* tetragonal AgAl<sub>3</sub>(100) surface (No. 129), 8.6 Å film: HISS density of electronic states g(E) within roughly 0.2 eV on either side of the Fermi level 0.347 states/eV per atom
* orthorhombic Cd<sub>8</sub>S<sub>7</sub>Se (No. 25), neutral sulfur-on-cadmium antisite (site 5 of 6), 32-atom cell, from the pure elements: hybrid DFT (HSE06) (remark: doubtful: it includes the strain energy of another functional's geometry) E<sub>form</sub> 3.63 eV
* orthorhombic Mn<sub>4</sub>GaAl (No. 65): DFT (PBEsol) formation enthalpy -0.22 eV/atom
* rhombohedral CdGaSbTe (No. 160): PET-OMAD-S (machine-learned potential) lowest Γ-point phonon frequency excluding acoustic modes (imaginary reported as negative) 35.99 cm^-1
* Li2O (Fm-3m), Ni substituting for Li, 1 in 32: PBEsol+U total spin moment per cell 1 Bohr magnetons, maximum local spin moment 1.041 Bohr magnetons
* orthorhombic NbWS<sub>3</sub>Te (No. 25), substitutional gallium impurity at the tungsten site (10-fold site), 1 in 4: r2SCAN+SOC density of electronic states g(E) within roughly 0.4 eV on either side of the Fermi level 0.285 states/eV per atom
* tetragonal Pt<sub>10</sub>CdSbSi<sub>2</sub> (No. 139): DFT (PBEsol) K<sub>0</sub> 226 GPa
* orthorhombic Pd<sub>3</sub>CuZn(001) surface (No. 63), 4.0 Å film: DFT (r2SCAN) E<sub>surf</sub> 1.64 J/m²
* cubic NiO (No. 225), substitutional carbon impurity at the oxygen site, 1 in 16: r2SCANh (remark: not the ground state) calculated largest energy gap near the Fermi level 1.067 eV, total spin moment per cell 28 Bohr magnetons, maximum local spin moment 1.733 Bohr magnetons; vs lab value: undoped NiO (rocksalt (cubic), Fm-3m): band gap 4.3 eV
* monoclinic Cd<sub>4</sub>Zn<sub>6</sub>TeS<sub>3</sub>Se<sub>6</sub> (No. 6): DFT (r2SCAN) enthalpy of mixing ΔH<sub>mix</sub> from the R3m end members Cd<sub>2</sub>Zn<sub>3</sub>S<sub>2</sub>Se<sub>3</sub> and Cd<sub>2</sub>Zn<sub>3</sub>Te<sub>2</sub>Se<sub>3</sub> -8.158 meV atom⁻¹
* Ti2Rh (Cmcm), (001) surface, 8.7 Å film: hybrid DFT (HSE06) density of electronic states g(E) within roughly 0.2 eV on either side of the Fermi level 0.730 states/eV per atom
* trigonal Hf<sub>2</sub>TiSiC<sub>4</sub> (No. 156), substitutional vanadium impurity at the titanium site, 1 in 4: TM calculated largest energy gap near the Fermi level 0.835 eV, calculated E<sub>gap</sub> (HOMO-LUMO) 0.000 eV
* Zr2N2Te (P63/mmc): DFT (PBEsol) lowest Γ-point phonon frequency excluding acoustic modes (imaginary reported as negative) 69.63 cm^-1
* hexagonal LaAgPb(11-20) surface (No. 186), 7.3 Å film: SOGGA calculated energy band gap 0.00 eV
* tetragonal GeS<sub>2</sub> (No. 122), substitutional tungsten impurity at the germanium site, 1 in 10: PET-OMat-S (machine-learned potential) substitution energy 0.86 eV
* tetragonal In<sub>4</sub>Sb<sub>3</sub>Se (No. 121), neutral selenium-site vacancy, 32-atom cell, from the pure elements: DFT (LDA) (remark: doubtful: it includes the strain energy of another functional's geometry) E<sub>form</sub> 1.65 eV